{"formula": "Ga2AlP3", "sg": "#156", "case": "[0001] axis strained uniaxially by -1%", "xc": "DFT-PBEsol", "energy relative to the unstrained structure [meV per atom]": 1.052, "uniaxial stress (tension positive) [GPa]": -1.576}
{"formula": "TiMoC", "sg": "I-4m2", "case": "-1% biaxial strain in the (001) plane", "xc": "PET-OMat-S (machine-learned potential)", "mean atomic volume [Å3/atom]": 12.8}
{"formula": "NbSnS2Se2", "sg": "#10", "case": "under biaxial strain of -2.4% in the (100) plane, other dimensions fixed", "xc": "PBE+D3(BJ)", "average DOS within approximately ±0.2 eV of the Fermi level [states/eV per atom]": 0.438, "half-trace of the in-plane stress tensor (compression negative) [GPa]": -3.820}
{"formula": "MgZn2O3", "sg": "#164", "case": "at a pressure of 12 GPa", "xc": "DFT-PBE", "mean atomic volume [Å3/atom]": 9.4}
{"formula": "B2NAs", "sg": "#156", "case": "at a pressure of 2 GPa", "xc": "DFT (LDA)", "mean atomic volume [Å3/atom]": 10.2}
{"formula": "AgCrS2", "sg": "#160", "case": "[1-100] axis strained uniaxially by -1.5%", "xc": "DFT-PBE", "magnetic moment per atom [μB/atom]": 0.75}
{"formula": "CdSiN2", "sg": "P3m1", "xc": "HSEsol", "theoretical smallest valence-to-conduction band gap at the same k-point [eV]": 0.416}
{"formula": "ZnO", "sg": "P42/mnm", "case": "+2% biaxial strain in the (001) plane", "xc": "PET-MAD-S 1.6 (machine-learned potential)", "mean atomic volume [Å3/atom]": 12.5, "measured": "unstrained ZnO (P63mc): volume 11.90 Å³/atom (293 K, diffraction)"}
{"formula": "YMn3Nb3Ge6", "sg": "#183", "case": "(0001) in-plane biaxial strain of -0.8%", "xc": "DFT-PBEsol", "theoretical band gap [eV]": 0.00}
{"formula": "InBN2", "sg": "#160", "xc": "DFT-PBEsol", "length of lattice vector a [Å]": 3.044, "cell parameter along the c axis [Å]": 15.50, "mass density [g cm⁻³]": 6.154, "mean NN distance [Å]": 1.699, "min. N–1NN distance [Å]": 1.451, "first-shell N bond distance (max.) [Å]": 1.834}
{"formula": "V2Se5", "sg": "I4/mmm", "xc": "DFT-r2SCAN", "E_form [eV per atom]": -0.24}
{"formula": "Gd2OSe2", "sg": "#62", "xc": "MACE-MPA-0+D3(BJ) (machine-learned potential)", "mean atomic volume [Å3/atom]": 21.8, "measured": "volume 22.22 Å³/atom (153 K, diffraction)"}
{"formula": "TiNbC2", "sg": "#123", "case": "at a pressure of 1.5 GPa", "xc": "MACE-MPA-0 (machine-learned potential)", "mean atomic volume [Å3/atom]": 10.7}
{"formula": "Zn2SnGeO6", "sg": "R3", "case": "+0.75% biaxial strain in the (0001) plane", "xc": "DFT-r2SCAN", "remark": "doubtful", "hole eff. mass (directional harmonic avg.) [m_e]": 3.341}
{"formula": "NbReS2Se2", "sg": "#156", "xc": "rev-vdW-DF2", "average DOS within approximately ±0.4 eV of the Fermi level [states/eV per atom]": 0.737, "near-EF spin polarization [%]": 5.55, "maximum spin magnetic moment on a single atom [Bohr magnetons]": 0.414}
{"formula": "TiTaW2", "sg": "#47", "xc": "PET-OMAD-S (machine-learned potential)", "E_form [eV per atom]": -0.02}
{"formula": "Mo3InSe3", "sg": "#176", "xc": "DFT (LDA)", "mean atomic volume [Å3/atom]": 20.6}
{"formula": "TaSiCSn", "sg": "#25", "case": "at a pressure of 7.5 GPa", "xc": "DFT-PBEsol", "average DOS within approximately ±0.2 eV of the Fermi level [states/eV per atom]": 0.506, "average electron speed at the Fermi level [10⁵ m/s]": 4.189}
{"formula": "CdSe", "sg": "#63", "xc": "DFT (LDA)", "remark": "doubtful", "average DOS within approximately ±0.2 eV of the Fermi level [states/eV per atom]": 0.092}
{"formula": "ZrNbCN", "sg": "#160", "case": "(0001) in-plane biaxial strain of +1%", "xc": "DFT-PBE", "average DOS within approximately ±0.2 eV of the Fermi level [states/eV per atom]": 0.350, "average electron speed at the Fermi level [10⁵ m/s]": 6.481, "energy relative to the unstrained structure [meV per atom]": 3.595, "half-trace of the in-plane stress tensor (compression negative) [GPa]": 4.797}
{"formula": "SnGeSi2O8", "sg": "C2", "case": "-1.2% biaxial strain in the (100) plane", "xc": "DFT-PBE", "first-shell Si bond distance (max.) [Å]": 1.641, "lattice strain Δd/d0 of the (100) planes [%]": 0.535}
{"formula": "Tl5Sb4Bi", "sg": "Cm", "xc": "DFT-PBEsol", "average Tl-site bond length (4 nearest neighbors) [Å]": 2.899}
{"formula": "PtNiGe", "sg": "#6", "case": "[001] axis strained uniaxially by -1%", "xc": "SevenNet-0 (machine-learned potential)", "mean atomic volume [Å3/atom]": 14.3}
{"formula": "ordered W0.75Mo0.25O3", "sg": "#25", "case": "(001) in-plane biaxial strain of +2.25%", "xc": "DFT-PBE", "remark": "doubtful", "average electron effective mass [m_e]": 0.24}
{"formula": "KO3Cl", "sg": "R3m", "xc": "GW (G0W0 from PBE)", "theoretical smallest valence-to-conduction band gap at the same k-point [eV]": 8.810, "measured": "KO3Cl (P21/m): band gap 8.0 eV (reflection and photoemission yield spectra)"}
{"formula": "AuNaTe4", "sg": "#13", "xc": "mBJ", "theoretical smallest valence-to-conduction band gap at the same k-point [eV]": 1.082}
{"formula": "wurtzite ZnSe", "sg": "P63mc", "case": "+0.8% uniaxial strain along [0001]", "xc": "Stillinger-Weber (force field)", "mean atomic volume [Å3/atom]": 22.8, "measured": "unstrained ZnSe (P63mc): volume 22.39 Å³/atom (diffraction)"}
{"formula": "ilmenite ZnSnO3", "case": "under biaxial strain of +1.5% in the (0001) plane, other dimensions fixed", "xc": "WC", "theoretical smallest valence-to-conduction band gap at the same k-point [eV]": 1.324, "measured": "unstrained ZnSnO3 (R-3): band gap 3.7 eV (powder, optical absorption)"}
{"formula": "Sr2BiTaO6", "sg": "#25", "xc": "DFT-PBE", "remark": "doubtful", "average electron effective mass [m_e]": 2.19}
{"formula": "hcp Cu", "sg": "P63/mmc", "xc": "DFT (LDA)", "remark": "without LO-TO splitting", "highest phonon wavenumber at q = 0 (without LO–TO splitting) [cm-1]": 262}
{"formula": "SiC", "sg": "#156", "xc": "DFT (LDA)", "theoretical band gap [eV]": 1.69, "measured": "SiC (α (mainly 6H), P63mc): band gap 2.86 eV (298 K)"}
{"formula": "MgCd2HgS4", "sg": "Cm", "xc": "DFT-r2SCAN", "mass density [g cm⁻³]": 4.820, "mean NN distance [Å]": 2.502, "length of lattice vector a [Å]": 15.23, "unit-cell edge length b [Å]": 4.143, "cell parameter along the c axis [Å]": 7.139, "β (conventional cell) [°]": 117.9}